LaPt3P (I4mm) by DFT (r2SCAN) (remark: metallic, and in good metals electrons carry most of the heat) -> ratio of bulk modulus to shear modulus 2.71, longitudinal wave speed cL 4.27 km/s, sound velocity vT (shear mode) 2.12 km/s, average speed of sound 2.38 km/s, θ_Debye 269 K, κ_min 0.68 W/(m K); vs experiment: LaPt3P (tetragonal antiperovskite, P4/nmm): Debye temperature = 218 K (ceramic, calorimetric, specific heat)
Sc2PBrCl (P3m1) by r2SCAN+rVV10 -> atomic volume 22.2 Å³ per atom
Sr2Ag3Zn4In (P-4m2) by DFT (r2SCAN) -> average Bader volume of Sr 20.1 Å³, average Bader volume of Ag 25.7 Å³, average Bader volume of Zn 19.7 Å³, average Bader volume of In 25.8 Å³
MgZn2Al6 (C2/m) by DFT (r2SCAN) -> Fermi-level DOS projected onto Zn 3d orbitals (per eV per Zn atom) 0.016, Fermi-level DOS projected onto Al 3p orbitals (per eV per Al atom) 0.30
C5H5ClN2 (P21/c) by r2SCAN + spin-orbit coupling -> valence-band spin splitting Δv 0.00 meV, valence-band spin-splitting coefficient α 0.00 eV Å, magnitude of the conduction-band spin splitting 0.00 meV, spin-splitting strength α in the conduction band 0.00 eV Å
PaHfMoO6 (P-31c) by r2SCAN+U shifted to the HSE06 gap -> direct absorption edge (α = 1 μm⁻¹) 3.30 eV, computed blueshift of the absorption onset from the bandgap 0.23 eV, direct absorption edge (α = 10 μm⁻¹) 3.83 eV, coefficient of direct absorption for 589 nm light 0.00 per μm, ideal solar conversion efficiency of a 0.5 micron thick PV cell without phonon-assisted absorption 2.5 %
Y2Co2Ga (Immm) by DFT (r2SCAN) -> Y magnetic moment -0.11 μB, Co magnetic moment 1.53 μB
Gd2TeO6 (P212121), 155Gd Mössbauer spectrum by DFT (r2SCAN) -> average Mössbauer isomer shift (IS) referenced to a source in a matrix of SmPd3 0.54 mm/s
Hf3PtAl3Ge2 (P-62m) by DFT (r2SCAN) -> L* 78, color coordinate a* -3, color parameter b* 9, CIELAB chroma C* 9
CaRh3O4 (Pm-3n) by DFT (r2SCAN) -> Re εr at 633 nm wavelength 0.47, Im(ε) at 633 nm 5.7
TaRhB2 (Pnma) by DFT (r2SCAN) -> atomic volume 10.6 Å³ per atom
Cs2KPaS4 (P2/m) by r2SCAN+rVV10 -> n-type DOS effective mass 12 m_e, effective density of states in the conduction band at 300 K 1.1e+21 cm^-3, gap to the next-higher conduction band 0.00 eV, mh* 1.4 m_e, mdh* 1.4 m_e, valence-band effective DOS at 300 K 4e+19 cm^-3
BaGaSbS4 (P21/m) by r2SCAN+rVV10 -> formation energy -1.13 eV/atom
La5Ru2Au (I4/mcm) by DFT (r2SCAN) -> DOS(EF) (with SOC) 0.69 per eV per atom
LaRhGeF (P4/nmm) by DFT (r2SCAN) -> imaginary part of the interband dielectric function at 3 eV 7.3, imaginary part of the interband dielectric function at 5 eV 5.0
Ti6VO12 (P-1) by r2SCAN+U -> modulus of elasticity in shear 84.1 GPa, Young's modulus (Y) 222 GPa, Poisson ratio (ν) 0.32, crystallographic density Dx 4.54 g cm⁻³, bulk modulus B 204 GPa, universal elastic anisotropy (AU) 0.78